Bi$_{2}$RuFeO$_{6}$ (C2/m); MACE-MPA-0 (machine-learned potential) (remark: without LO-TO splitting); top optical phonon 576 cm-1
zircon-type thorium orthogermanate, -3% uniaxial strain along [100], other dimensions held; r2SCAN (remark: without LO-TO splitting); top optical phonon 864 cm-1
Hf$_{2}$AgCd (P4mm); PW91 (remark: without LO-TO splitting); top optical phonon 154 cm-1
PbMg$_{2}$SSe$_{2}$ (P$\bar{3}$m1); PET-OMAD-S (machine-learned potential) (remark: without LO-TO splitting); top optical phonon 303 cm-1
ScGaO3 (R32), on the lattice of InGaO3; PBE (remark: without LO-TO splitting); top optical phonon 576 cm-1
Pb$_{2}$SnTiO$_{6}$ (R3m); MACE-MPA-0 (machine-learned potential) (remark: without LO-TO splitting); top optical phonon 720 cm-1
RbTe$_{2}$O$_{6}$ (Fd$\bar{3}$m), on the lattice of CsTe2O6; PBE (remark: without LO-TO splitting); top optical phonon 524 cm-1
MgFe$_{2}$B$_{2}$ (I4/mmm); PET-OMat-S (machine-learned potential) (remark: not the ground state; without LO-TO splitting); top optical phonon 586 cm-1
SnPtS$_{4}$ (P2/m), +0.5% biaxial strain in the (100) plane; PET-OMat-S+D3(BJ) (machine-learned potential) (remark: without LO-TO splitting); top optical phonon 334 cm-1
InGaPAs (R3m), -0.75% uniaxial strain along [0001]; PET-OMat-S (machine-learned potential) (remark: without LO-TO splitting); top optical phonon 306 cm-1
dihafnium nitride (Hf$_{2}$N) (P4$_{2}$/mnm), +2.4% biaxial strain in the (001) plane; SevenNet-l3i5 (machine-learned potential) (remark: without LO-TO splitting); top optical phonon 437 cm-1
B20 cobalt monogermanide (P2$_{1}$3), at 8 GPa; LDA (remark: without LO-TO splitting); top optical phonon 322 cm-1
Zn$_{3}$S$_{2}$Te (I$\bar{4}$m2), -4.5% biaxial strain in the (001) plane; LDA (remark: without LO-TO splitting); top optical phonon 357 cm-1
ScAlO3 (R3c); PBE (remark: without LO-TO splitting); top optical phonon 678 cm-1
NbIr3 (Pm-3m); PBEsol (remark: without LO-TO splitting); top optical phonon 174 cm-1
SnSi$_{5}$C$_{4}$Ge$_{2}$ (P3m1); PET-OMat-S (machine-learned potential) (remark: without LO-TO splitting); top optical phonon 798 cm-1
ordered ZnS$_{0.5}$Te$_{0.5}$ (P$\bar{4}$m2), -1.5% biaxial strain in the (110) plane; PBE (remark: without LO-TO splitting); top optical phonon 252 cm-1
Ta$_{4}$GeC$_{3}$ (P$\bar{4}$3m); PET-OMat-S (machine-learned potential) (remark: without LO-TO splitting); top optical phonon 654 cm-1
H$_{2}$CdO$_{2}$ (P$\bar{3}$m1); PET-OMAD-S+D3(BJ) (machine-learned potential) (remark: without LO-TO splitting); top optical phonon 3636 cm-1; vs observed: highest zone-centre phonon 3607 cm⁻¹ (powder, infrared absorption)
TiSnS4 (P-3m1), +1.6% biaxial strain in the (0001) plane; PET-MAD-S 1.6+D3(BJ) (machine-learned potential) (remark: without LO-TO splitting); top optical phonon 374 cm-1
Zn$_{2}$PBr (R3m), +2% biaxial strain in the (0001) plane; PBE+D3(BJ) (remark: without LO-TO splitting); top optical phonon 353 cm-1
KBiNb2O6 (I-42m); SevenNet-0 (machine-learned potential) (remark: without LO-TO splitting); top optical phonon 703 cm-1
Ca$_{2}$SnZrO$_{6}$ (Fm$\bar{3}$m), at 5 GPa; PBEsol (remark: without LO-TO splitting); top optical phonon 907 cm-1
Co$_{2}$PF (R$\bar{3}$m); PET-OMAD-S (machine-learned potential) (remark: without LO-TO splitting); top optical phonon 497 cm-1